C14H22O8P2S2 (P-1): theory against experiment

### Volume
| source | value | notes |
|---|---|---|
| r²SCAN+rVV10 | 9.52 Å³/atom | calculated |
| lab | 10.15 Å³/atom | 295 K, diffraction |